Calculated properties

According to r²SCAN, Mn2NiMoO6 [R3] (at 4 GPa) (remark: doubtful) has an atomic volume of 10.1 Å3/atom.
At the r²SCAN level, ZrSi2-type hafnium digermanide (+1.5% uniaxial deformation along [100]) shows a lattice parameter along the a axis of 3.838 Å, a lattice parameter b of 14.95 Å, a c lattice constant of 3.728 Å, a theoretical density of 10.05 g/cm³, a ⟨dNN⟩ of 2.673 Å and a shortest Hf–neighbor distance in the first coordination shell of 2.764 Å. Experimentally, HfGe2 (Cmcm) has a = 3.815, b = 15.004, c = 3.78 Å (diffraction, on the paper's own axes).
At the MACE-MPA-0 (machine-learned potential) level, ZnPbO3 [R32] (R32 order with 57% unlike pairs) shows an E_form of -1.20 eV per atom.
According to GGA-PBEsol, Fe3Cd [Pm-3n] has a net magnetization of 1.78 μB per atom.
At the HSE level, Nb2NiBi [P2_1/m] ((010)-plane biaxial strain: -0.5%) shows a theoretical energy band gap of 0.00 eV.
According to PET-OMat-S (machine-learned potential), Ni2AuSn [F-43m] has an atomic volume of 15.2 Å3/atom.
According to HSE, SbGaO2Se [P4mm] has an absorption edge at α = 10 μm⁻¹ of 2.968 eV, a 589 nm reflectivity of 24.25 %, a real part of the complex refractive index at 589 nm of 2.941, an imaginary part of the refractive index at 589 nm of 0.000, a real part of the complex refractive index at 193 nm of 2.038 and an imaginary part of the refractive index at 193 nm of 1.970.
At the GGA-PBEsol level, TlTeS [P2_1/c] shows an atomic volume of 27.7 Å3/atom.
At the PET-OMat-S (machine-learned potential) level, CaNbVO6 [Cm] shows an atomic volume of 13.6 Å3/atom.
At the PBEsol+SOC level, Co4CuIn [F-43m] shows a density of states within about 0.2 eV of the Fermi energy of 1.339 states/eV per atom, a highest spin magnetic moment among all atomic sites of 1.544 Bohr magnetons and a largest single-atom μ_orb (magnitude) of 0.085 Bohr magnetons.
According to PBEsol+DMFT, MnFe2MgN [P4/mmm] has a theoretical energy band gap of 0.00 eV.
According to r²SCAN, FrK2Ag3Sb2 [R-3m] has a bulk modulus K of 21 GPa.
At the r²SCAN level, AuNiF6 [P3] shows an atomic volume of 12.5 Å3/atom.
At the HSE level, InGa2 [I4/mmm] (+3% uniaxial deformation along [100]) (remark: doubtful: the k-mesh, or the interpolation on it, may be too coarse) shows a density of states within about 0.2 eV of the Fermi energy of 0.322 states/eV per atom and a mean magnitude of the group velocity on the Fermi surface of 13.18 10⁵ m/s.
At the EV93 level, TaW3 [Immm] (-3% biaxial strain in the (100) plane) shows a density of states within about 0.2 eV of the Fermi energy of 0.376 states/eV per atom and a mean magnitude of the group velocity on the Fermi surface of 7.674 10⁵ m/s.
At the DFT-LDA level, RuAs4 [C2221] (remark: doubtful: the gap is so narrow that the bands may be inverted) shows a hole effective mass (harmonic mean over directions) of 0.442 mₑ.
At the r2SCAN-L level, Pt3TeSe5 [R3] (remark: doubtful: it includes the strain energy of another functional's geometry) shows an E_form of -0.38 eV per atom.
According to r²SCAN, Sr2In6Si [P-3m1] has an atomic volume of 27.2 Å3/atom.
According to vdW-DF3-opt2, Rb2NaP [P6_3/mmc] has a lowest q = 0 optical phonon frequency ν_opt (minus sign if imaginary) of 53.18 cm-1.
According to PET-OMat-S (machine-learned potential), Hf5TaSiC3 [P3m1] has an E_form of -0.54 eV per atom.
At the PBE0 level, Li3N [P6/mmm] shows a theoretical smallest direct gap of 2.891 eV.
At the GGA-PBEsol level, Sn2Ge3Se5 [Immm] shows an atomic volume of 23.4 Å3/atom.
According to PET-OMat-S (machine-learned potential), ruthenium monosilicide [P6_3/mmc] has an E_form of -0.39 eV per atom. As measured, RuSi (phase not stated) has a formation enthalpy of -84.5 kJ/mol (298 K).
At the r²SCAN level, Ti3Si5C8 [P3m1] shows an E_form of -0.26 eV per atom.
At the r²SCAN level, GeRuSi [Pnma] shows an atomic volume of 14.8 Å3/atom.
At the optPBE-vdW level, RbCdInCl6 [P312] shows an atomic volume of 31.3 Å3/atom.
At the GGA-PBEsol level, K2TiBr4I2 [C2/m] (under an applied pressure of 3 GPa) (remark: doubtful) shows an electron effective mass m* of 1.11 mₑ.
At the MACE-MPA-0 (machine-learned potential) level, IrRh2Fe3Pd2 [Fmmm] shows an atomic volume of 14.1 Å3/atom.
At the mBEEF level, Hf2ZrSnO8 [P-42m] shows an absorption edge at α = 10 μm⁻¹ of 4.584 eV, a 589 nm reflectivity of 14.22 %, a real part of the complex refractive index at 589 nm of 2.211, an imaginary part of the refractive index at 589 nm of 0.000, a real part of the complex refractive index at 193 nm of 2.666 and an imaginary part of the refractive index at 193 nm of 0.711.
At the GGA-PBEsol level, Nb3Pt2 [I4/mmm] shows an E_form of -0.43 eV per atom.
At the r²SCAN level, BaGa4O7 [Pmn2_1] ((001)-plane biaxial strain: -0.5%) shows an atomic volume of 14.2 Å3/atom.
According to SCAN, K3SeF [Pm-3m] (at the lattice parameters of K3TeF) has an electron effective mass m* of 0.32 mₑ.